DFT results

| compound | space group | system | method | remark | result | lab value |
|---|---|---|---|---|---|---|
| C4 In1 Ti3 | Pm-3m | - | r²SCAN | - | formation enthalpy -0.16 eV atom⁻¹ | - |
| Cr1 Si1 V6 | Pm-3 | - | r²SCAN | - | formation enthalpy -0.24 eV atom⁻¹ | - |
| Li2ZnF4 | C2/m | (11-1) surface | r²SCAN | - | E_surf 0.45 J/m² | - |
| ScTe2 | P-3m1 | (0001) surface | r2SCAN+rVV10 | - | E_surf 0.20 J/m² | - |
| As25 Ga27 N2 | P1 | - | r²SCAN | - | compression modulus 76 GPa | - |
| Al1 Te2 Zr6 | P-62m | - | PBEsol | - | formation enthalpy -0.60 eV atom⁻¹ | - |
| CuBe2GaS4 | I-4 | (102) surface | r2SCAN+rVV10 | - | ionization energy (IE) calculated with a semilocal XC functional 5.84 eV; depth of the conduction band minimum below the vacuum level in semilocal DFT 3.35 eV | - |
| Au1 Zn4 Zr1 | I-4m2 | - | r²SCAN | - | compression modulus 113 GPa | - |
| Li4 Pd1 Sn1(021) surface | Cmcm | - | r²SCAN | - | E_surf 0.56 J/m² | - |
| ordered Mg₀.₈Cd₀.₂Te(11-20) surface | P3m1 | - | band alignment in G0W0 (on r2SCAN's bands) | - | ionization energy (G0W0) 6.70 eV; G0W0 electron affinity 3.71 eV | - |
| NbH (niobium monohydride) | Cmme | - | r²SCAN | - | formation enthalpy -0.21 eV atom⁻¹ | - |
| Li1 Sc4 Se5 | I4/m | - | r²SCAN | - | shear modulus 49 GPa; E-modulus 120 GPa | - |
| TiPt3Cu2 | Cmmm | - | r²SCAN | - | shear modulus 88 GPa; E-modulus 234 GPa | - |
| Ag2InAlSe4 | I-4 | - | an optimally tuned hybrid (PBE-based, with a spin-orbit correction) | - | calculated energy difference ΔEg between the smallest direct and fundamental band gaps using the optimally tuned (OT) hybrid 0.00 eV | - |
| BaCa2V2O8 | R-3 | - | r²SCAN | - | magnetic moment 0.00 Bohr magnetons per atom | - |
| quaternary Heusler TiFeCoAl | - | - | r2SCAN+rVV10 | - | magnetic moment 0.00 Bohr magnetons per atom | - |
| Ruddlesden-Popper distrontium titanate | I4/mmm | - | r²SCAN | - | hole polaron level depth (ε_pol − E_VBM) 1.59 eV; self-trapping energy EST of a hole 0.52 eV; depth of the self-trapped hole level on O 1.59 eV | - |
| brownmillerite Sr₂In₂O₅ | Ima2 | - | r2SCAN+rVV10 | - | mean atomic volume 15.4 Å³ per atom | volume 15.46 Å³/atom (diffraction) |
| Ge1 V1(210) surface | P2₁3 | - | r²SCAN | - | E_surf 1.75 J/m² | - |
| Ni1 Sb1 Tm1 | F-43m | - | HSE06 | 4f levels left out | calculated E_gap 0.40 eV | band gap 0.26 eV (polycrystal, 97% dense, Arrhenius fit of the intrinsic resistivity above 750 K) |
| Al2 C1 Ta3(110) surface | P4₁32 | - | r²SCAN | on (110), next to Ta | r2SCAN activation energy for dissociation of adsorbed NH₃ 0.69 eV; r²SCAN co-adsorption energy of adjacent NH₃ fragments -2.84 eV; r²SCAN transition state energy for dissociative chemisorption of NH₃ -0.764 eV | - |
| ScMgIn | P-62m | - | r²SCAN | - | mass per unit volume 4.46 g/cm^3; formation energy with respect to competing phases 20 meV/atom; crystal binding energy relative to isolated atoms 3.08 eV atom⁻¹; total DOS at the Fermi energy 0.17 per eV per atom | - |
| Bi2 Mg1 O5 | Pbca | - | r²SCAN | - | shear modulus 47 GPa; E-modulus 123 GPa | - |
| As1 Cu3 Se4(102) surface | I-42m | - | RPBE | on (102), next to As and Se, at a higher saddle than the lowest, with the bond at 1.45 Å | O₂ dissociation TS energy (RPBE) 1.072 eV | - |